Computed values

| crystal | symmetry | system | method | remark | result | experiment |
|---|---|---|---|---|---|---|
| Co6NiPd | Pm | Pm order with 67% unlike pairs | EAM (force field) | - | transverse sound velocity v$_{t}$ of the polycrystalline aggregate 2.519 km s⁻¹; θ$_{D}$ from elastic constants 372.1 K | - |
| orthorhombic Ti$_{5}$Co | #65 | - | PET-OMat-S (machine-learned potential) | - | cell volume per atom 15.8 Å^3/atom | - |
| cubic ordered PbSe$_{0.5}$Te$_{0.5}$ | #227 | - | r2SCAN+SOC | doubtful: it includes the strain energy of another functional's geometry | E$_{f}$ -0.53 eV/atom | - |
| BaPbNCl | Pmm2 | at 6 GPa | TPSS | - | density of states within about 0.2 eV of the Fermi energy 0.224 states/eV per atom; mean magnitude of the group velocity on the Fermi surface 4.695 10⁵ m/s | - |
| orthorhombic GaIn$_{5}$As$_{3}$Sb$_{3}$ | #25 | +3.6% uniaxial strain along [100] | N12 | - | strain energy 7.513 meV per atom; σ (uniaxial, tension positive) 2.174 GPa | - |
| orthorhombic Cr$_{3}$Ir$_{13}$ | #38 | - | MVS | - | density of states within about 0.4 eV of the Fermi energy 0.820 states/eV per atom; spin polarization near the Fermi level 15.21 %; maximum site-projected spin moment 2.679 Bohr magnetons | - |
| SnSi2O6 | C222 | +1.2% biaxial strain in the (001) plane | rigid-ion Morse (force field) | - | strain energy 1.415 meV per atom; mean in-plane stress (negative in compression) 1.123 GPa | - |
| tetragonal TiZr$_{2}$Cu | #99 | - | LDA | - | calculated band gap E$_{g}$ 0.00 eV | - |
| monoclinic ordered Ba$_{0.5}$Sr$_{0.5}$O$_{2}$ | #12 | at 8 GPa | r2SCAN | - | calculated band gap E$_{g}$ 3.02 eV | - |
| monoclinic SrMg$_{5}$Ge$_{2}$O | #8 | on the lattice of SrMg5Sn2O | PBEsol | - | density of states within about 0.2 eV of the Fermi energy 0.325 states/eV per atom | - |
| tetragonal BeRuSi | #107 | - | SevenNet-l3i5+D3(BJ) (machine-learned potential) | - | E$_{f}$ -0.61 eV/atom | - |
| monoclinic CrSBr | #12 | - | LDA | - | maximum site-projected spin moment 3.277 Bohr magnetons | CrSBr (orthorhombic FeOCl-type, Pmmn): ordered moment 3.09 μB (for Cr, 1.8 K, neutron powder diffraction) |